Simulation summary

Q: What does r2SCAN give for a (110) slab of GaNi$_2$Mg in Fm$\bar{3}$m (nonmagnetic calculation)?
A: The E$_{vac}$ − E$_F$ is 4.30 eV.

Task: estimate the HSE06+D3 result for SnLi$_2$S$_3$ in C2/c.
Answer: atomic volume 16.9 A^3/atom
As measured, it has a volume of 18.06 Å³/atom (296 K, diffraction).

Task: estimate the r²SCAN+rVV10 result for PtRbGe$_2$Sb in I4mm.
Answer: enthalpy of formation -0.33 eV/atom

Q: What does r²SCAN+rVV10 give for a (001) slab of Ni$_4$La$_3$Ge$_2$Si$_2$ in I4/mmm (nonmagnetic calculation)?
A: The E$_{vac}$ − E$_F$ is 2.52 eV.

Task: estimate the r²SCAN+rVV10 result for AcIrGe in P4/nmm.
Answer: computed electronic band gap 0.00 eV

Task: estimate the PBE result for Ru$_4$LaCsGe$_4$ in P4/mmm.
Answer: enthalpy of formation -0.36 eV/atom

Task: estimate the r²SCAN+rVV10, with faces that PET-OMat relaxed and DFT didn't result for beta-PbLi in Pm$\bar{3}$m (face: (1 0 0)).
Answer: nanoparticle formation energy at a size of 5 nm, from slabs relaxed only with a machine-learned interatomic potential -0.238 eV/atom

Q: What does r²SCAN+rVV10 give for TlCa$_3$N in Pm$\bar{3}$m?
A: The net magnetization is 0.00 Bohr magnetons per atom.

Task: estimate the PBE result for Ir$_4$LiKB$_4$ in P4/mmm.
Answer: density 9.50 g/cm³, decomposition energy ΔE$_d$ (compound minus competing phases) -11 meV per atom, cohesive energy 5.98 eV/atom and electronic DOS g(E$_F$) 0.13 per eV per atom

Task: estimate the an optimally tuned hybrid with spin-orbit coupling result for AlGaSb$_2$ in P$\bar{4}$m2.
Answer: computed electronic band gap 0.93 eV

Q: What does r²SCAN+rVV10 give for Rb$_2$SiP$_2$ in Ibam?
A: The enthalpy of formation is -0.61 eV/atom.

Q: What does our DFT code (r²SCAN) give for the HfN/2.4 nm HfO$_2$/0.5 nm SiO$_2$ gate stack with 2 N in the O layer?
A: The V$_{th}$ is -0.188 V, the log10(J$_G$) is -3.15 A/cm², the channel charge Q$_{ch}$/q is 15.4 10¹²/cm² and the effective workfunction is 4.01 eV.

Task: estimate the r2SCAN result for MgO: MgO with 1 C, 1 O and 3 H added, and 1 Mg removed, in charge state +1, structure d65815.
Answer: total energy change from the initial state 0.43 eV

Q: What does HSE06 with PBE spin-orbit shift and PBE potential alignment give for the GaInAs$_2$-on-Ga$_2$AsSb stack (Ga$_2$AsSb strain +0%, anion-first sequence) (remark: positive if it keeps its carrier in the second material)?
A: The valence band edge offset is 0.331 eV and the offset between the conduction band minima is -0.226 eV.

Q: What does r2SCAN give for hexagonal Laves phase Co$_3$Mn$_2$Ge in P6$_3$/mmc?
A: The atomic volume is 12.8 A^3/atom.

Q: What does PBEsol give for TbFe2Si2 in I4/mmm, no. 139?
A: The atomic volume is 14.5 A^3/atom.

Q: What does VASP (r²SCAN) give for Si with 1×10¹³ cm⁻³ Bi at +0.45% strain?
A: The E$_B$ is 38.7 meV, the ⟨r²⟩^(1/2) is 2.89 nm and the freeze-out temperature is 41.9 K.

Q: What does r2SCAN give for a (110) slab of AgCu$_2$Pd$_2$Y in Imm2?
A: The surface energy is 1.55 J/m2.

Task: estimate the r²SCAN+D4 result for La$_2$MoO$_{12}$Te$_3$ in Pnma.
Answer: density 5.70 g/cm³ and decomposition energy ΔE$_d$ (compound minus competing phases) -10 meV per atom

Q: What does r2SCAN give for RhScGe in Pnma?
A: The enthalpy of formation is -1.05 eV/atom.

Q: What does PBE give for the (10-14) surface of BaLaS2 in R-3m?
A: The surface energy is 0.43 J/m2.

Task: estimate the VASP (PBEsol with hybrid band edges) result for WSe2, doped with 10^20.65 cm⁻³ Nb, grown at 1100 °C with anion share 0.55 and 10^−3 bar of hydrogen, annealed at 775 °C.
Answer: log10 hole carrier concentration (cm-3) 20.65, acceptor ionisation energy 0.139 eV, log10 dopant solubility [cm^-3] 20.86 and supersaturation expressed as a chemical potential difference -0.140 eV

Task: estimate the VASP (PBE) result for Ag deposited on +2%-strained Ag(100) at 300 K and 0.02 ML/s.
Answer: E$_{diff}$ (terrace) 0.470 eV, step-down barrier E$_{down}$ 0.600 eV, base-10 logarithm of the areal density of islands in cm⁻² 11.88, exposed seed fraction at a nominal coverage of 1 ML 23.7 % and atoms entering the seed layer via the exchange mechanism 0.0 %

Q: What does r2SCAN give for ZnIr$_2$Ni in P4/mmm?
A: The enthalpy of formation is -0.03 eV/atom.

Task: estimate the r²SCAN+rVV10 result for LiTiON in P-3m1.
Answer: atomic volume 10.1 A^3/atom

Q: What does HSE06 give for CrGeTe$_2$ in P4/mmm?
A: The computed electronic band gap is 0.00 eV.

Task: estimate the DFT code (r²SCAN) result for GaN, doped with 10^16.5 cm⁻³ Mg, grown at 1400 °C with anion share 1 and 10^0 bar of hydrogen, annealed at 800 °C (remark: hydrogen from H2 or its compound with the anion, whichever gives it the lower chemical potential).
Answer: Fermi level at 300 K 0.230 eV

Q: What does VASP (PBEsol) give for sodium-doped Cu$_2$O with a dopant concentration of 10^15 cm⁻³, annealed at 500 °C after growth at 520 °C, an anion share of 1 and a hydrogen partial pressure of 10^0 bar (remark: hydrogen from H2 or its compound with the anion, whichever gives it the lower chemical potential)?
A: The acceptor ionisation energy is 0.145 eV and the log₁₀ of the charge carried by compensating defects in e per cm³ is 13.75.

Task: estimate the VASP (LDA) result for 30 nm Si layer doped with 1×10²¹ cm⁻³ As on a substrate doped with 1×10¹⁷ cm⁻³ B after annealing at 1250 °C for 0.0025 s with 2 times the interstitial concentration.
Answer: dopant drive-in 2.79 nm, R_□ 185 Ω/sq, dopant profile abruptness at the junction 0.308 nm/decade and surface concentration of electrically active dopant 25.1 10¹⁹ cm⁻³

Task: estimate the r2SCAN result for an interstitial H atom in Rh$_3$LaB in Pm$\bar{3}$m.
Answer: E$_b$ of one added H atom 0.06 eV and volume change on inserting one H atom 3.1 Å³

Task: estimate the r²SCAN+rVV10 result for ScMgNaBr$_6$ in Fdd2.
Answer: enthalpy of formation -1.82 eV/atom

Task: estimate the r²SCAN+rVV10 result for a (01$\bar{1}$5) slab of GaMgCl$_3$ in R$\bar{3}$.
Answer: surface energy 0.19 J/m2